Computed values

Crystal	Symmetry	Case	experiment	Method	Remark	Result
Cd3PBrI2	Pm, No. 6	ε_[010] = -0.75%, uniaxial	-	r²SCAN	-	calculated band gap 1.67 eV
LaScNi2Al2	P-3m1, No. 164	-	-	WC	-	density of states within about 0.2 eV of the Fermi level 0.894 states/eV per atom
ordered Mg0.25Hg0.375Zn0.375S	P3m1, No. 156	-	-	optB88-vdW	-	calculated smallest direct gap 0.434 eV
CuAlGe	F-43m, No. 216	-	-	LDA	-	energy of formation 0.07 eV/atom
Ge2SSe2Te	P3m1	on the lattice of Pt2SSe2Te	-	HSE	-	density of states within about 0.2 eV of the Fermi level 0.262 states/eV per atom
Cu2GeS3	P31m, No. 157	lattice fixed to that of Cu2GeSe3	unstrained Cu2GeS3 (Cc): band gap = 1.59 eV (exciton photoluminescence)	revTPSS	-	calculated band gap 0.00 eV
Sc3HfTa2P6	C2/m	-	-	HSEsol	-	calculated band gap 0.00 eV
Mn2CoAl	F-43m, No. 216	biaxially strained by -1.5% in the (110) plane	-	r²SCAN	-	strain normal to the (110) plane 1.000 %
ZnSiPSb	Cc	-1.5% biaxial strain in the (001) plane	-	CHGNet 0.3.0 (machine-learned potential)	-	volume 23.5 Å³/atom
CdGaAsS	R3m, No. 160	-	-	LDA	without LO-TO splitting	top optical phonon 327 cm-1
Y3Au2Ga	P4/mmm, No. 123	ε_[100] = -0.75%, uniaxial	-	rMS-RPBEl	-	volume 23.1 Å³/atom
AgZnInS3	Cm	-	-	r²SCAN	-	lattice constant a 13.31 Å; lattice constant b 3.960 Å; lattice constant c 5.755 Å; density 4.663 g/cm³; mean distance to the nearest neighbour 2.382 Å; mean distance from S to its 4 nearest neighbours 2.460 Å